Calculated properties

Crystal  Space group  Case  lab value  Method  Result
ZnPt2Rh6W  P2/m, monoclinic  -  -  r²SCAN  K0 258 GPa
AlFeZn3O6  R3m, rhombohedral  -  -  r2SCAN+U  net spin moment 0.00 Bohr magnetons per atom
Rh3Sn  I4/mmm  -  -  r²SCAN  modulus of rigidity (G) 86 GPa; tensile modulus 228 GPa
ScNbGa  I4/mmm  -  -  PBE  mean atomic volume 19.4 Å³/atom
MgCuAcS3  Cmcm, orthorhombic  -  -  HSEsol  calculated E_gap 2.17 eV
Li2TlPS4  I-42m  -  -  r2SCAN+rVV10  ΔHf -0.89 eV atom⁻¹
SnCsI3  Cmcm, orthorhombic  treated as non-magnetic  SnCsI3 (Pnma): volume = 43.59 Å³/atom (300 K, diffraction)  r2SCAN+rVV10  mean atomic volume 43.6 Å³/atom
Al2MgCu2Te5  C2, monoclinic  -  -  HSE06, on r2SCAN's cells  pressure derivative of the HSE06 energy gap 95.3 meV per GPa
ordered Cs0.5Na0.5I0.5Br0.5  P4/nmm, tetragonal  -  -  HSE06  net spin moment 0.00 Bohr magnetons per atom
Fe8Ba3Ge2As6  Amm2, orthorhombic  -  -  r²SCAN  net spin moment 0.00 Bohr magnetons per atom
V2MgO5  Cmcm, orthorhombic  -  -  r²SCAN  net spin moment 0.00 Bohr magnetons per atom
SnHf2O6  P21/c, monoclinic  -  -  r2SCANh  mean atomic volume 11.6 Å³/atom